formula & space group & observed & functional & volume [Å³/atom] \\
\hline
rhombohedral ScAl2O3N & R3m, no. 160 & - & DFT-r2SCAN & 10.4 \\
tetragonal Zr2P3S & P4mm, no. 99 & - & r²SCAN+rVV10 & 16.9 \\
tetragonal Ba2AgS2Br2 & I4/mmm, no. 139 & - & r²SCAN+rVV10 & 29.1 \\
tetragonal CaBiI & I4/mmm, no. 139 & - & r²SCAN+rVV10 & 32.3 \\
orthorhombic NbMoIrPt & Pmm2, no. 25 & - & DFT (LDA) & 14.9 \\
monoclinic Hg3AlOF7 & Cm, no. 8 & - & r²SCAN+D4 & 13.8 \\
rhombohedral MnInAsSe & R3m, no. 160 & - & DFT-r2SCAN & 26.9 \\
tetragonal Sr5Cu6ThO12 & P4/mmm, no. 123 & - & r²SCAN+rVV10 & 14.0 \\
Na3(SH)(SeH)2 & Cm & - & r²SCAN+rVV10 & 18.1 \\
cubic monocalcium silicate perovskite & - & CaSiO3 (P-1): volume = 13.26 Å³/atom (diffraction) & DFT-HSE06 & 9.1 \\
rhombohedral ThGeMoO7 & R3m, no. 160 & - & DFT-r2SCAN & 24.1 \\
tetragonal K2BeSnS4 & I-42m, no. 121 & - & r²SCAN+rVV10 & 22.6 \\
orthorhombic La5MgPdCu & Amm2, no. 38 & - & DFT-r2SCAN & 29.5 \\
BiTaO4 & Cmc21 & BiTaO4 (Pnna): volume = 13.72 Å³/atom (diffraction) & r²SCAN+D3 & 13.7 \\
hexagonal LiPd & P-6m2, no. 187 & volume = 13.70 Å³/atom (diffraction) & DFT-r2SCAN & 13.7 \\
rhombohedral PbIn3F5 & R32, no. 155 & - & optB86b-vdW & 17.7 \\
SbOCl & Pnma & SbOCl (P21/c): volume = 22.66 Å³/atom (diffraction) & DFT-r2SCAN & 24.9 \\
cubic Tl2SeCl6 & Fm-3m, no. 225 & - & r²SCAN+rVV10 & 26.0 \\
tetragonal AtCl4 & I4_1/amd, no. 141 & - & r²SCAN+rVV10 & 30.3 \\
orthorhombic MnAlSi & Fdd2, no. 43 & - & DFT-r2SCAN & 12.4 \\
orthorhombic TaMoB2 & Amm2, no. 38 & - & DFT-r2SCAN & 10.8 \\
rhombohedral Rb2Na2BaP2 & R-3m, no. 166 & - & DFT-r2SCAN & 31.0 \\
monoclinic TaSbAs & C2/m, no. 12 & - & DFT-r2SCAN & 20.3 \\
cubic LiScCu2 & Fm-3m, no. 225 & - & DFT-PBE & 15.4 \\
RbBa2BiO & P4/mmm & - & r²SCAN+rVV10 & 32.1 \\
orthorhombic trisilver tetroxide (Ag3O4) & Cmmm, no. 65 & Ag3O4 (P21/c): volume = 12.84 Å³/atom (diffraction) & DFT-r2SCAN & 13.2 \\
LuInF6 & R-3 & - & DFT-r2SCAN & 17.2 \\
BaReH9 & P63/mmc & - & DFT-r2SCAN & 10.3 \\
orthorhombic Ga5GeP3S & C222_1, no. 20 & - & DFT-r2SCAN & 20.9 \\
orthorhombic RbCN & Pmmn, no. 59 & - & r²SCAN+rVV10 & 25.5 \\
monoclinic RbK3S6 & Cm, no. 8 & - & r²SCAN+rVV10 & 27.1 \\
monoclinic Cs3ReN3 & C2/m, no. 12 & - & DFT-r2SCAN & 25.3 \\